First-principles data

Calculations on WMoS4 [P-6m2] (+1.5% uniaxial strain along [0001], other dimensions held) with HSE06@PBE yield a computed smallest direct gap of 2.043 eV. Experiment gives unstrained Mo0.5W0.5S2 (alloy, P63/mmc) a smallest direct gap of 1.86 eV (300 K, A exciton transition energy, exciton binding not added).
With PBEsol, we obtain for yttrium vanadate [I41/amd] (-1.5% uniaxial strain along [110]) an energy relative to the unstrained cell of 0.597 meV/atom and a uniaxial stress, positive in tension of -0.886 GPa.
With PBE, we obtain for Ga2Sc3N5 [I4/mmm] a bulk modulus of 196 GPa.
With PBEsol, we obtain for W3NbCN3 [P3m1] a volume of 10 Å³ per atom.
With PBE, we obtain for Ruddlesden–Popper FeSr2O3F (+0.5% biaxial strain in the (001) plane) a strain normal to the (001) plane of -0.369 %.
Calculations on W2S3Te [Imm2] (+1.2% biaxial strain in the (010) plane) with PBE+D3(BJ) yield a mean electron mass of 0.42 electron masses.
Calculations on B11 ZrAg [P4/nmm] (-1.5% biaxial strain in the (100) plane) with LDA (remark: without LO-TO splitting) yield a top optical phonon of 221 cm⁻¹.
With LDA, we obtain for δ1-molybdenum mononitride (+0.8% biaxial strain in the (0001) plane) a volume of 10 Å³ per atom. As measured, unstrained MoN (P63mc) has a volume of 10.01 Å³/atom (diffraction).
Calculations on B3Al2P5 [C2] with PBE yield a mean electron mass of 0.35 electron masses.
Calculations on MoCrB8 [C2/m] with PBEsol yield a volume of 8 Å³ per atom.
Calculations on IrNb [Pmma] with PBEsol (remark: doubtful) yield a mean Fermi velocity of 4.165 10⁵ m/s.
Calculations on Ga2AlSb3 [Cm] with rSCAN (remark: doubtful: it includes the strain energy of another functional's geometry) yield an energy of formation of -0.3 eV per atom.
With CHGNet 0.3.0 (machine-learned potential), we obtain for Pd2BaSb2 [P4/mmm] (-1% biaxial strain in the (001) plane) (remark: without LO-TO splitting) a top optical phonon of 161 cm⁻¹.
With PBEsol, we obtain for NbTaC2 [P4/mmm] a bulk modulus of 338 GPa.
With vdW-DF-cx, we obtain for Mo3WS8 [Imm2] (remark: doubtful) a mean electron mass of 0.57 electron masses.
Calculations on alpha-quartz silicon(IV) oxide [P3221] (+1% biaxial strain in the (0001) plane) with PBE+D4 yield a volume of 13 Å³ per atom. In experiments on unstrained SiO2 (P3121), the volume is 12.56 Å³/atom (diffraction).
Calculations on Co3PtSiS2 [R-3m] with PBEsol yield a density of states within about 0.2 eV of the Fermi level of 0.807 states/eV per atom, a spin polarisation near the Fermi level of 1.14 % and a largest spin moment on one atom of 0.689 μB.
With CHGNet 0.3.0 (machine-learned potential), we obtain for Cu2BaO2 [I41/amd] (-4.5% biaxial strain in the (100) plane) an energy relative to the unstrained cell of 30.16 meV/atom and a mean in-plane stress, positive in tension of -6.635 GPa.
Calculations on SnGeSi4 [Imm2] (-0.75% biaxial strain in the (001) plane) with PBEsol yield a lattice constant a of 3.962 Å, a lattice constant b of 3.968 Å, a lattice constant c of 17.09 Å, a density of 3.755 g/cm³, a mean distance to the nearest neighbour of 2.413 Å and a shortest distance from Sn to its first shell of neighbours of 2.540 Å.
Calculations on Hf2NSe [Pmm2] (on the lattice of Hf2NS) with MS2 yield a density of states within about 0.2 eV of the Fermi level of 0.453 states/eV per atom and a mean Fermi velocity of 4.027 10⁵ m/s.
With PET-OMat-S (machine-learned potential), we obtain for Pt2Co2GeSi3 [Pm] a bulk modulus of 171 GPa.
With PBEsol, we obtain for Sr4RhTaO8 [C2/m] a lattice constant a of 13.10 Å, a lattice constant b of 3.985 Å, a lattice constant c of 7.834 Å, a density of 6.486 g/cm³, a mean distance to the nearest neighbour of 2.111 Å and a β of the conventional cell of 107.4 °.
Calculations on hexagonal lanthanum(III) oxide [P-3m1] (-0.8% biaxial strain in the (0001) plane) with PET-OMAD-S (machine-learned potential) (remark: doubtful: it relaxed to a cell whose proportions differ from the given one's by over 8%) yield a volume of 16 Å³ per atom. In the lab, unstrained La2O3 (Ia-3) shows a volume of 18.62 Å³/atom (diffraction).
Calculations on MgCdZn2O4 [Pm] (+0.8% biaxial strain in the (001) plane) with SevenNet-l3i5 (machine-learned potential) yield a volume of 14 Å³ per atom.